DFT results

compound  symmetry  system  theory  remark  highest Γ-point phonon frequency [cm-1]  measured
NiSi  P6₃/mmc  -  BEEF-vdW  without LO-TO splitting  344  NiSi (Pnma): highest zone-centre phonon 398 cm⁻¹ (film, Raman scattering at room temperature)
Ag₅Pd  R32  -  DFT (PBEsol)  without LO-TO splitting  187  -
LaPtGe₃  I4mm  -  DFT (PBEsol)  without LO-TO splitting  241  -
Ba₃Cu₂O₅  Immm  -  CHGNet 0.3.0 (machine-learned potential)  without LO-TO splitting  432  -
ordered Sn₀.₁₂₅Si₀.₈₇₅  Cm  -0.8% biaxial strain in the (001) plane  DFT (r2SCAN)  without LO-TO splitting  513  -
RuPdAs  F4̄3m  -  DFT (PBEsol)  without LO-TO splitting  247  -
Al₂Se₅  I4/m  -  DFT (PBEsol)  without LO-TO splitting  400  -
MoNi₂Al  P4/mmm  +4.5% shear strain between [110] and [001]  DFT (r2SCAN)  without LO-TO splitting  353  -
SrMgAu₂Al₂  P3̄m1  -  DFT (PBEsol)  without LO-TO splitting  305  -
LaHS₂  P2₁/m  -1% uniaxial strain along [100]  HISS  without LO-TO splitting  2783  -
AgNi₂AlO₄  I4̄2m  -1.2% biaxial strain in the (110) plane  DFT (PBEsol)  doubtful: the cells may differ in a second way, such as a distortion that only some of them made, so their differences needn't come from the stated change; without LO-TO splitting  716  -
VFe₃  Pm3̄m  +1% uniaxial strain along [111]  DFT (PBEsol)  doubtful; without LO-TO splitting  330  -
Ge5Si3  R3m  +1.2% uniaxial strain along [11-20]  Tersoff (force field)  without LO-TO splitting  436  -
In3Al2PSb4  R3m  +3% biaxial strain in the (0001) plane, other dimensions held  GAM  doubtful: the pseudopotential, basis or grid may have caused an error; without LO-TO splitting  393  -
α-BiB3O6  C2  -  DFT (PBEsol)  without LO-TO splitting  1457  highest zone-centre phonon 1484 cm⁻¹ (single crystal, 300 K, polarized infrared reflectivity)
GaAl2N3  P3m1  -  DFT (PBEsol)  without LO-TO splitting  773  -